- PdNa2C2 (space group No. 164), biaxially strained by -2% in the (0001) plane: PBEsol CBM effective mass 0.20 m₀
- HgCdMgSe3 (space group No. 156): PBEsol Hill-averaged shear modulus GH 14.74 GPa, Young's modulus (Voigt–Reuss–Hill average) 40.28 GPa, elastic constant C11 76.05 GPa, elastic constant C12 41.17 GPa, elastic constant C13 35.21 GPa
- GdO2 (space group No. 225), P = 4 GPa: rSCAN calculated band gap 0.0 eV
- ZnPbS2 (space group No. 156): PBEsol direction-averaged hole mass mh (harmonic mean) 0.556 m₀
- Sn3GeSi2N8 (space group Pm), +0.8% biaxial strain in the (010) plane: PBE0@PBE calculated band gap 3.0 eV
- L12 NbCo3 (space group Pm-3m): PBEsol elastic constant C44 177.8 GPa
- RuIr2NbO8 (space group Cmm2), +1% biaxial strain in the (001) plane: SevenNet-l3i5 (machine-learned potential) E_strain 1.626 meV/atom, average in-plane stress (tensile positive) 2.251 GPa
- MoBiCrSb3 (space group No. 6), uniaxial strain ∥ [100]: +2.4%: PW91 net magnetization 0.8 μ_B/atom
- PtPdI4 (space group No. 7): PBEsol (remark: without LO-TO splitting) maximum zone-center phonon frequency (no LO-TO splitting) 220 cm-1
- HfSSe, 2D sheet, uniaxial strain εxx = -0.8%, x ∥ shortest lattice vector: LDA E_vac − E_CBM 5.3 eV
- Al4Ni3Co (space group No. 123), biaxially strained by +1.5% in the (001) plane: PBEsol cell volume per atom 12 Å³/atom
- Pb2ZrTiO6 (space group I4mm): PBE (remark: without LO-TO splitting) maximum zone-center phonon frequency (no LO-TO splitting) 774 cm-1
- Mo3WSTe7 (space group No. 6): r2SCAN+D3(BJ) cell parameter a 6.190 Å, unit-cell edge length b 3.456 Å, c 13.94 Å, crystal density 7.784 g/cm3, average nearest-neighbor distance 2.680 Å, lattice parameter β (conventional cell) 91.61 degrees
- zinc-blende AlP (space group F-43m): GW (G0W0@PBE) calculated band gap 2.4 eV [observed: band gap = 2.45 eV (300 K)]
- CoTe (space group No. 63): PBEsol (remark: doubtful) E_f -0.1 eV per atom [observed: CoTe (NiAs type, P63/mmc): formation enthalpy = -37.6 kJ/mol, or -0.195 eV/atom (298 K)]
- HfZrCN (space group R3m), +3% biaxial strain in the (0001) plane: SevenNet-l3i5 (machine-learned potential) cell volume per atom 13 Å³/atom
- Al2B4N5P (space group No. 8), biaxially strained by +0.8% in the (001) plane: rev-vdW-DF2 cell parameter a 14.30 Å, unit-cell edge length b 2.842 Å, c 9.240 Å, crystal density 2.350 g/cm3, average nearest-neighbor distance 1.576 Å, shortest P nearest-neighbour distance 1.841 Å
- AlSc2YN4 (space group No. 8), Cm-ordered, unlike-pair fraction 46%: PBEsol energy measured from that of the Cm ordering with an unlike-pair fraction of 54% 24.28 meV/atom
- corundum-type V2O3: PBE cell volume per atom 10 Å³/atom [observed: volume = 9.88 Å³/atom (diffraction)]
- MoTaV2S8 (space group No. 187), +2.25% (0001) biaxial strain, out-of-plane dimension fixed: PBE+D3(BJ) average nearest-neighbor distance 2.413 Å, shortest S nearest-neighbour distance 2.382 Å, largest S–ligand distance in the first coordination shell 2.461 Å
- body-centered cubic Ta: PBEsol cell volume per atom 18 Å³/atom [observed: volume = 18.06 Å³/atom (diffraction)]
- PtLi2 (space group No. 194): revPBE density of states N(E) averaged over approximately EF ± 0.2 eV 0.150 states/eV per atom
- ScGa2InN4 (space group No. 111): GFN1-xTB (tight binding) cell volume per atom 12 Å³/atom
- ordered HgS0.5Se0.5 (space group No. 156), biaxially strained by -3.6% in the (0001) plane: PBEsol+D3(BJ) E_strain 14.70 meV/atom, average in-plane stress (tensile positive) -2.372 GPa
- AlGaIn2N4 (space group No. 156): GFN1-xTB (tight binding) cell volume per atom 15 Å³/atom
- B2 MgAg (space group Pm-3m): PBE cell volume per atom 19 Å³/atom [observed: volume = 16.85 Å³/atom (diffraction)]
- BaCd2PAs (space group P4mm), on the lattice of BaCa2PAs: PET-OMat-S+D3(BJ) (machine-learned potential) K0 15 GPa
- BN (space group P63/mmc), -1% biaxial strain in the (0001) plane: rVV10 (remark: without LO-TO splitting) maximum zone-center phonon frequency (no LO-TO splitting) 1386 cm-1 [observed: unstrained BN (hexagonal, AA' stacking, P63/mmc): highest zone-centre phonon = 1366 cm⁻¹ (Raman spectroscopy)]
- CdMnC2O6 (space group No. 148): PET-OMat-S (machine-learned potential) elastic constant C44 34.67 GPa, Poisson's ratio (Voigt–Reuss–Hill average) 0.321, vL (polycrystal) 5.808 km s⁻¹, isotropic aggregate VS 2.984 km s⁻¹, elastic Debye temperature θD 442.2 K
- Al2Ga6Te3Se3S2 (space group Pm): HSE06@PBE calculated minimum direct energy gap 1.603 eV
- YbC6 (space group P63/mmc), -0.75% biaxial strain in the (0001) plane: PBE+D4 density of states N(E) averaged over approximately EF ± 0.4 eV 0.198 states/eV per atom, E_strain 3.136 meV/atom, average in-plane stress (tensile positive) -6.588 GPa
- Al3Mn6TaAs3 (space group No. 187), biaxially strained by -1.2% in the (0001) plane: PBEsol cell parameter a 4.899 Å, c 8.270 Å, crystal density 7.886 g/cm3, average nearest-neighbor distance 2.495 Å, shortest Ta nearest-neighbour distance 2.672 Å, largest Ta–ligand distance in the first coordination shell 3.172 Å